Computed values

| compound | space group | case | theory | remark | vacuum work function [eV] | experimental value |
|---|---|---|---|---|---|---|
| tetragonal WSi2 | I4/mmm | (001) surface, 7.8 Å film | GGA-PBE | - | 4.51 | WSi2 (I4/mmm): work function 4.7 eV (approximate mid-value of reported values) |
| ordered NiGe₀.₅Si₀.₅(010) surface | P2₁/m | slab thickness = 5.1 Å | GGA-PBEsol | - | 4.38 | - |
| RuNiGe₂(001) surface | P2₁ | slab thickness = 14.2 Å | GGA-PBE | - | 4.34 | - |
| FeCoAs₂(100) surface | Pmn2₁ | slab thickness = 5.1 Å | GGA-PBE | doubtful | 4.50 | - |
| 2H-tantalum disulfide | P6₃/mmc | 2D form, 3 layers thick | PBE+D3(BJ) | - | 5.96 | TaS2 (P63/mmc): work function 5.6 eV |
| CoCu(112̄0) surface | P6̄m2 | slab thickness = 12.3 Å | GGA-PBE | - | 4.45 | - |
| RuCoAl4 | R-3m | (11-20) surface, 4.1 Å film | GGA-PBE | - | 4.23 | - |
| CrAu4 | I4/m | (110) surface, 4.6 Å film | RPBE | - | 4.69 | - |
| MoVS₄ | Pmma | 2D form, 2 layers thick | optB88-vdW | - | 6.21 | - |
| NbCu | P63/mmc | (11-20) surface, 8.0 Å film | GGA-PBEsol | - | 4.74 | - |
| Nb | Im-3m | (001) surface, 6.6 Å film | revPBE | - | 3.46 | work function 4.02 eV (bcc, single crystal, (001) face) |
| ZrC | - | (001) film, about 9 Å thick, with Ti for the outermost Zr | MS2 | - | 4.71 | - |
| RuPdSi₄(112̄0) surface | R3̄m | slab thickness = 6.0 Å | GGA-PBEsol | doubtful: the cells may differ in a second way, such as a distortion that only some of them made, so their differences needn't come from the stated change | 4.72 | - |
| Ru₂Pt(110) surface | C2/m | slab thickness = 7.8 Å | r2SCAN meta-GGA | - | 4.63 | - |
| TiGe(0001) surface | P6₃/mmc | slab thickness = 12.7 Å | GGA-PBE | - | 4.52 | - |
| TaNb₂Se₆ | C2/m | 2D form, 1-layer | vdW-DF-cx | - | 5.13 | - |